With DFT (r2SCAN), we obtain for Ti5O9(OH)2 (No. 5) a density ρ of 3.67 g/cc and a crystal binding energy relative to isolated atoms of 6.21 eV atom⁻¹. With DFT (r2SCAN), we obtain for KLi6TaO6 (R-3m) a calculated direct gap Eg^dir of 5.20 eV. With r2SCAN+rVV10, we obtain for AgCu3TiSe4 (No. 215) a V/N of 21.0 Å³ per atom. With hybrid DFT (HSE06), we obtain for NaBeH3 (No. 71) a formation energy from the elements of -0.19 eV atom⁻¹. Experiment gives YGa2 (P6/mmm) a formation enthalpy of -204 kJ/mol, or -0.706 eV per atom (give or take 0.024, by direct synthesis calorimetry). Calculations on YGa2 (No. 191) with DFT (r2SCAN) yield a formation energy from the elements of -0.77 eV atom⁻¹. With DFT (r2SCAN), we obtain for Na3BaHg2 (No. 191) a density ρ of 5.36 g/cc, an E_hull (compound itself excluded from the hull) of 37 meV/atom, a crystal binding energy relative to isolated atoms of 1.29 eV atom⁻¹ and a Fermi-level density of states of 0.42 per eV per atom. Calculations on Li8AlN (P3m1) with r2SCAN, for the best-conducting or the mean polarisation yield a lowest plasmon energy for the electric field along the most conductive direction or averaged over directions of 5.48 eV. Calculations on Pb2DyNbO6 (No. 146) with DFT (r2SCAN) yield a formation energy from the elements of -2.53 eV atom⁻¹. Calculations on Sb(SO4)Cl (No. 2) with r2SCAN+rVV10 yield a magnetic moment of 0.00 μB per atom. Calculations on LiRu2B2 (I41/amd) with DFT (r2SCAN) yield a density ρ of 7.76 g/cc, a crystal binding energy relative to isolated atoms of 5.54 eV atom⁻¹ and a Fermi-level density of states of 0.299 per eV per atom. With DFT (PBE), we obtain for magnesium germanium arsenide (No. 122) a magnetic moment of 0.00 μB per atom. With DFT (r2SCAN), we obtain for OsCu2AlSi (No. 107) a formation energy from the elements of -0.28 eV atom⁻¹. When RhSeCl (P63mc) is measured, the band gap is 1.4 eV (powder, 295 K, transmission EELS onset). Calculations on RhSeCl (No. 12) with hybrid DFT (HSE06) yield a calculated E_gap of 1.95 eV. With DFT (r2SCAN), we obtain for Y2GaSn3 (Amm2) a density ρ of 6.59 g/cc, an E_hull (compound itself excluded from the hull) of 77 meV/atom, a crystal binding energy relative to isolated atoms of 4.07 eV atom⁻¹ and a Fermi-level density of states of 0.55 per eV per atom. With DFT (r2SCAN), we obtain for LiMgIn (No. 156) a magnetic moment of 0.00 μB per atom. With PBEsol with the coupling to phonons, we obtain for Zr2TcAg (No. 225) an electronic specific heat coefficient γ of 12.03 mJ/(mol K²). Experiment gives SnSb (phase not stated) a resistivity of 28.4 μΩ cm (298 K). Calculations on rocksalt tin antimonide (No. 225) with DFT (PBEsol) yield an electrical resistivity at 300 K of 9.1 μΩ-cm. Calculations on LiSrGe2 (No. 62) with r2SCAN+rVV10 yield a current spin polarisation (positive for majority spin) of 0.0 %, an rms group velocity of electrons at the Fermi energy of 4.01 10⁵ m/s, a smallest unscreened plasma frequency for any polarisation direction of 1.84 eV, a ρλ product of 30.0 10⁻¹⁶ Ω m², a product of bulk resistivity and mean free path along the most favourable axis of 17.0 10⁻¹⁶ Ω m² and a product of bulk resistivity and mean free path along the least favourable axis of 57.2 10⁻¹⁶ Ω m². With DFT (r2SCAN), we obtain for KNbS2 (P63/mmc) an electron effective mass m* of 0.90 m_0. Calculations on MgZr (No. 123) with DFT (r2SCAN) yield a V/N of 22.4 Å³ per atom. With r2SCAN+rVV10, we obtain for PrNdSb2 (R-3m) a density ρ of 6.69 g/cc, an E_hull (compound itself excluded from the hull) of 0 meV/atom and a Fermi-level density of states of 0.12 per eV per atom. Calculations on Ti3C2O2 (No. 166) with r2SCAN+rVV10 yield a formation energy from the elements of -1.91 eV atom⁻¹. With DFT (r2SCAN), we obtain for NaAlSi3O8 (No. 81) a magnetic moment of 0.00 μB per atom. Calculations on K2HgTe2 (No. 72) with r2SCAN+rVV10 yield a magnetic moment of 0.00 μB per atom.